{"compound": "WMoSe4", "space_group": "Cm", "method": "HSE06+D3", "volume [Å³/atom]": 20.2}
{"compound": "alpha-GeTe", "space_group": "R3m", "system": "at 1 GPa", "method": "mBEEF", "volume [Å³/atom]": 25.9, "experiment": "GeTe (Fm-3m) at ambient pressure: volume 27.16 Å³/atom (diffraction)"}
{"compound": "Pb₂CGe", "space_group": "No. 42", "method": "PBEsol", "volume [Å³/atom]": 26.9}
{"compound": "Ga₄PtAu₃", "space_group": "No. 123", "method": "r²SCAN", "volume [Å³/atom]": 16.6}
{"compound": "In₂Hf₂N", "space_group": "No. 166", "system": "at 4 GPa", "method": "HSE06", "volume [Å³/atom]": 18.1}
{"compound": "MgPtPd2", "space_group": "P4/mmm", "method": "optPBE-vdW", "volume [Å³/atom]": 15.7}
{"compound": "BiZn₂SbO₆", "space_group": "No. 148", "method": "PBEsol+U+D3(BJ)", "volume [Å³/atom]": 12.9}
{"compound": "TaRhCo", "space_group": "P63/mmc", "system": "+1.5% biaxial strain in the (0001) plane", "method": "PBEsol", "volume [Å³/atom]": 13.8}